Simulation summary

| formula | space group | functional | mean atomic volume [A^3/atom] | experiment |
|---|---|---|---|---|
| Cs3NpSb2Te6 | C2/m | r2SCAN+rVV10 | 39.7 | - |
| Tl$_2$Ba$_2$CaCu$_2$O$_8$ | I4/mmm | r2SCAN+U | 14.9 | volume = 14.52 Å³/atom (diffraction) |
| YFeRhSi$_2$ | I$\bar{4}$m2 | r²SCAN | 15.8 | - |
| BiMg30VO32 | P4/mmm | r2SCAN+U | 9.7 | - |
| Ca2AgN | Cmcm | r²SCAN | 20.2 | - |
| La$_3$Ni$_2$Si$_4$ | C2/m | r²SCAN | 20.3 | - |
| MnScSe$_3$ | C2/m | r²SCAN | 23.1 | - |
| Tl$_2$ErBr$_5$ | C2/c | r2SCAN+rVV10 | 33.1 | - |
| ZrTiPt$_6$ | P4/mmm | r²SCAN | 15.7 | - |
| ZnNiCr$_4$S$_8$ | F$\bar{4}$3m | r²SCAN | 17.5 | - |
| NbMn$_3$ | R$\bar{3}$m | r²SCAN | 14.5 | - |
| C$_{16}$H$_{14}$CdN$_6$S$_4$ | P$\bar{1}$ | r2SCAN+rVV10 | 12.3 | volume = 12.82 Å³/atom (293 K, diffraction) |
| GaF$_2$ | C2/c | r²SCAN | 13.3 | - |
| C$_{19}$H$_{11}$Cl$_2$F$_3$N$_4$O | Cc | r2SCAN+rVV10 | 11.3 | - |
| Li$_4$CrVO$_6$ | C2 | r2SCAN+U | 8.4 | - |
| TlYVCl$_6$ | P$\bar{3}$1c | r2SCAN+U+rVV10 | 29.3 | - |
| Co$_3$Al | P4/mmm | r²SCAN | 11.3 | - |
| BaCaZnSe$_3$ | Cmcm | r2SCAN+rVV10 | 27.0 | - |
| K3NaTl2Br6 | C2/m | r2SCAN+rVV10 | 33.9 | - |
| La$_6$NiGa$_2$ | P$\bar{6}$2m | r²SCAN | 28.7 | - |
| PdGaSn$_3$ | C2/m | r²SCAN | 23.2 | - |
| MgGaTiO$_4$ | P4$_1$22 | r2SCAN+U | 10.6 | - |
| KNa$_2$Tl$_3$Br$_6$ | C2/m | r2SCAN+rVV10 | 32.2 | - |
| Sr$_3$Rh$_2$Ga | Pnma | r²SCAN | 27.7 | - |